Calculated properties

Calculations on orthorhombic Sn₃Si₂Ge [Imm2, no. 44] (-1.5% biaxial strain in the (001) plane, other dimensions held) with r2SCAN (remark: without LO-TO splitting) yield a highest zone-center phonon of 399 cm-1.

With PBEsol, we obtain for orthorhombic TaTiCN [Pmm2, no. 25] (remark: without LO-TO splitting) a highest zone-center phonon of 618 cm-1.

With r2SCAN, we obtain for tetragonal aluminum niobate (AlNbO₄) [I4₁md, no. 109] (+0.75% shear strain between [001] and [100]) (remark: without LO-TO splitting) a highest zone-center phonon of 866 cm-1.

Calculations on orthorhombic In₅P₄As [Imm2, no. 44] with GFN1-xTB (tight binding) (remark: without LO-TO splitting) yield a highest zone-center phonon of 346 cm-1.

Calculations on L12 Pt₃Ag [Pm3̄m, no. 221] (+0.8% biaxial strain in the (001) plane) with EAM (force field) (remark: without LO-TO splitting) yield a highest zone-center phonon of 187 cm-1.

With PBEsol, we obtain for rhombohedral Cd₃MgS₃Se [R3m, no. 160] (remark: without LO-TO splitting) a highest zone-center phonon of 327 cm-1.

With PET-OMat-S (machine-learned potential), we obtain for GaAl6N3As4 [C2/m] (remark: without LO-TO splitting) a highest zone-center phonon of 802 cm-1.

Calculations on tetragonal AgIn₂AsS₂ [I4̄m2, no. 119] with SevenNet-0 (machine-learned potential) (remark: without LO-TO splitting) yield a highest zone-center phonon of 257 cm-1.

With SevenNet-l3i5 (machine-learned potential), we obtain for IrPt [R-3m] (remark: without LO-TO splitting) a highest zone-center phonon of 187 cm-1.

Calculations on tetragonal WFe₃Si₂ [P4/mmm, no. 123] (+0.75% uniaxial strain along [100]) with HSE12 (remark: without LO-TO splitting) yield a highest zone-center phonon of 471 cm-1.

Calculations on α-lead dioxide (+1% uniaxial strain along [100], other dimensions held) with PBEsol (remark: without LO-TO splitting) yield a highest zone-center phonon of 587 cm-1. Experimentally, unstrained PbO2 (P42/mnm) has a highest zone-centre phonon of 653 cm⁻¹ (Raman).

Calculations on monoclinic PNO [Cc, no. 9] with PBEsol (remark: without LO-TO splitting) yield a highest zone-center phonon of 1280 cm-1.

With PET-OMat-S+D3(BJ) (machine-learned potential), we obtain for Ga2Al2BAs5 [R3m] (+1% biaxial strain in the (10-10) plane) (remark: without LO-TO splitting) a highest zone-center phonon of 626 cm-1.

Calculations on cubic antiperovskite Ni₃CuN with PBEsol (remark: without LO-TO splitting) yield a highest zone-center phonon of 586 cm-1.

Calculations on Zn4SnGeO8 [F-43m] with rigid-ion Morse (force field) (remark: without LO-TO splitting) yield a highest zone-center phonon of 890 cm-1.

Calculations on tetragonal calcium tungstate (CaWO₄) [I4₁/amd, no. 141] with PBEsol (remark: without LO-TO splitting) yield a highest zone-center phonon of 960 cm-1. When CaWO4 (I41/a) is measured, the highest zone-centre phonon is 910 cm⁻¹ (spontaneous Raman).

With PBEsol, we obtain for orthorhombic Au₃In [Pmmn, no. 59] (+1.5% biaxial strain in the (001) plane, other dimensions held) (remark: without LO-TO splitting) a highest zone-center phonon of 144 cm-1.

Calculations on orthorhombic La₂PtAl [Amm2, no. 38] with PET-MAD-S 1.6 (machine-learned potential) (remark: without LO-TO splitting) yield a highest zone-center phonon of 253 cm-1.

With PET-OMat-S+D3(BJ) (machine-learned potential), we obtain for bismuthinite (bismuth(III) sulfide) (-1.6% uniaxial strain along [001]) (remark: without LO-TO splitting) a highest zone-center phonon of 296 cm-1.

With EAM (force field), we obtain for tetragonal Ti₂Ag [I4/mmm, no. 139] (-0.5% uniaxial strain along [001]) (remark: without LO-TO splitting) a highest zone-center phonon of 243 cm-1.

With HSE06, we obtain for tetragonal Sc₂PN [P4/mmm, no. 123] (at 3 GPa) (remark: without LO-TO splitting) a highest zone-center phonon of 466 cm-1.

Calculations on monoclinic RhScBr₆ [C2, no. 5] (on the lattice of RhAlBr6) with rVV10 (remark: without LO-TO splitting) yield a highest zone-center phonon of 262 cm-1.

With HSE06+D3, we obtain for trigonal beryllium telluride (BeTe) [P3̄m1, no. 164] (remark: without LO-TO splitting) a highest zone-center phonon of 490 cm-1. Experiment gives BeTe (F-43m) a highest zone-centre phonon of 461 cm⁻¹ (film, Raman scattering).

Calculations on RbBr2 [C2/m] with r2SCAN (remark: without LO-TO splitting) yield a highest zone-center phonon of 223 cm-1.